| Compound | Symmetry | Case | Method | Remark | Computed minimum direct band gap [eV] | experiment |
|---|---|---|---|---|---|---|
| Ga2TeSe | R3m | sheet, 2 layers | vdW-DF2 | - | 0.880 | GaTe0.5Se0.5 (alloy, monoclinic, C2/m): band gap = 1.8 eV (nanostructure, photoluminescence) |
| ZrO2 | - | (100) thin film, thickness ≈ 10 Å, S substituted for the outermost O | HSE06@PBE | - | 3.112 | - |
| MoTeSe | C2/m, #12 | nanosheet, 1L | LDA | - | 1.383 | - |
| ordered Mg0.5Zn0.5O(11-20) | P3m1, #156 | 4.9 Å thick | HSE06+D3(BJ) | - | 3.757 | Mg0.5Zn0.5O (alloy, P63mc): band gap = 4.5 eV (film) |
| In3P2Sb(100) | I-4m2, #119 | 4.3 Å thick | PBE | - | 1.072 | - |
| SnGeSb4Se8 | Cm | sheet, 1 layer | HSE06@PBE | doubtful: the step to a band edge, which was taken from another method's bands, may not hold here | 0.484 | - |
| ordered MgS0.6Se0.4(11-20) | R3m, #160 | 4.1 Å thick | PBE+D3(BJ) | - | 3.117 | - |
| Sr2GaTaO6(100) | I4/m, #87 | 11.1 Å thick | PBE | - | 3.279 | - |
| stannite Cu2CdGeSe4(100) | - | 11.5 Å thick | PBEsol | - | 0.768 | bulk Cu2CdGeSe4 (I-42m): band gap = 1.29 eV (300 K) |
| Li3Sb | Fm-3m | (110) surface, 18.5 Å film | HSEsol | - | 1.521 | Li3Sb (Fm-3m): smallest direct gap = 3.1 eV (film, optical) |
| cubic InP(110) | F-43m, #216 | 16.6 Å thick | HSE06@PBE | - | 1.655 | bulk InP (cubic, F-43m): band gap = 1.34 eV (293 K) |
| beta-Si3N4 | P63/m | (0001) surface, 7.3 Å film | PBEsol | - | 1.872 | bulk Si3N4 (cubic spinel, Fd-3m): band gap = 4.8 eV (powder, soft X-ray absorption and emission spectroscopy) |